## lanthanum palladium zinc germanide (LaPdZnGe2) (space group #119), +2% biaxial strain in the (110) plane
PET-MAD-S 1.6 (machine-learned potential) results
atomic volume: 19.6 Å^3/atom

## NaAg4Br5 (space group I4/mmm)
PBEsol+D3(BJ) results
atomic volume: 22.5 Å^3/atom

## lead titanium oxide (PbTiO3) (space group #11), +1.5% biaxial strain in the (100) plane
r2SCAN-L results
atomic volume: 15.6 Å^3/atom
experiment: unstrained PbTiO3 (P4mm): volume 12.66 Å³/atom (90 K, diffraction)

## Pb3Zn2S5 (space group C2/m)
r²SCAN results
atomic volume: 25.2 Å^3/atom

## H2HgF4 (space group #12), at 1.5 GPa
optB88-vdW results
atomic volume: 10.8 Å^3/atom

## potassium cadmium antimonide (KCd4Sb3) (space group #123)
MS0 results
atomic volume: 30.6 Å^3/atom

## yttrium scandium oxide (YScO3) (space group #74)
HSE06 results
atomic volume: 12.5 Å^3/atom

## yttrium cobalt boride (YCo2B2) (space group #139)
PET-OMat-S (machine-learned potential) results
atomic volume: 11.9 Å^3/atom
experiment: volume 11.84 Å³/atom (diffraction)

## Pb2SnSSe2 (space group P-3m1), +2% biaxial strain in the (10-10) plane
PET-MAD-S 1.6 (machine-learned potential) results
atomic volume: 28.5 Å^3/atom

## VPt3Zn2 (space group P4/mmm)
HSEsol results
atomic volume: 13.8 Å^3/atom

## T′-La2CuO4, -1% biaxial strain in the (001) plane
PET-OMAD-S (machine-learned potential) results
atomic volume: 14.1 Å^3/atom
experiment: unstrained La2CuO4 (Cmce): volume 13.63 Å³/atom (diffraction)

## Sc2SSe2 (space group #71)
LDA results
atomic volume: 21.5 Å^3/atom

## AgIr2Cu (space group P4/mmm)
r²SCAN results
atomic volume: 14.4 Å^3/atom

## Al4P3As (space group #121), +1.2% uniaxial strain along [001]
LDA results
atomic volume: 20.7 Å^3/atom

## Ba2HgO2Br2 (space group #12), -1.2% uniaxial strain along [001]
SevenNet-l3i5+D3(BJ) (machine-learned potential) results
atomic volume: 26.7 Å^3/atom

## CsRbGeBr4 (space group I4mm)
HISS results
atomic volume: 38.1 Å^3/atom